Calculated properties

MACE-MPA-0 (machine-learned potential) run on α-AgSbS2 (space group C2/c), -0.75% uniaxial strain along [001] finished: atomic volume = 24.7 A^3/atom [expt.: unstrained AgSbS2 (C2/c): volume 23.17 Å³/atom (diffraction)]
revPBE run on Ag3Cu3Sn2 (space group Pm), -1.5% biaxial strain in the (001) plane finished: electronic density of states near the Fermi level (within about 0.2 eV) = 0.296 states/eV per atom, avg. in-plane stress (+ = tension) = -1.984 GPa
PBEsol run on Sn3SSeTe (space group No. 107), +1% biaxial strain in the (100) plane finished: lattice parameter c = 18.33 Å, mass per unit volume = 5.946 g/cm³, average nearest-neighbor distance = 2.838 Å, shortest Se–neighbor distance in the first coordination shell = 2.802 Å, first-shell Se bond distance (max.) = 3.487 Å, lattice strain Δd/d0 of the (100) planes = -0.749 %
PBEsol run on 15R-zinc monosulfide (space group No. 160), at 6 GPa finished: atomic volume = 18.0 A^3/atom [expt.: ZnS (15-layer polytype, R3m) at ambient pressure: volume 19.85 Å³/atom (diffraction)]